Compound & Space group & Theory & Bulk modulus [GPa] & experiment \\
\hline
Ti3TaGa2N2 & P3m1 & DFT (r2SCAN) & 186 & - \\
KIrS2 & R-3m & DFT (r2SCAN) & 78 & - \\
HfN$_{4}$Sc$_{4}$ & R$\bar{3}$m & DFT (LDA) & 174 & - \\
B$_{2}$Ir$_{3}$Pu & P6/mmm & DFT (r2SCAN) & 262 & - \\
Mg$_{2}$Mn$_{2}$O$_{9}$Ta$_{2}$ & P$\bar{3}$c1 & DFT (r2SCAN) & 159 & - \\
LaAsS & Pnma & r2SCAN+rVV10 & 79 & - \\
ordered CdSe$_{0.75}$S$_{0.25}$ & Pmn2$_{1}$ & r2SCAN+rVV10 & 56 & - \\
HfO$_{24}$Sn$_{11}$ & Pmmm & DFT (r2SCAN) & 209 & - \\
AgCrZrS4 & Imma & DFT (r2SCAN) & 80 & - \\
AlBiCa & I4/mmm & r2SCAN+rVV10 & 42 & - \\
AsBaCdF & P4/nmm & r2SCAN+rVV10 & 53 & - \\
Hg$_{3}$S$_{4}$Tl$_{2}$ & C2/c & r2SCAN+rVV10 & 28 & - \\
RhSr$_{4}$ & Cmce & DFT (r2SCAN) & 16 & - \\
GeLi$_{2}$Te$_{4}$Tl$_{2}$ & Ibam & r2SCAN+rVV10 & 20 & - \\
delta-GaSe & P63mc & r2SCAN+rVV10 & 32 & GaSe (P-6m2): bulk modulus = 28.6 GPa (the Reuss average, which is a lower bound, from measured elastic constants) \\
Co$_{3}$Pt$_{4}$ & I4/mmm & DFT (r2SCAN) & 242 & - \\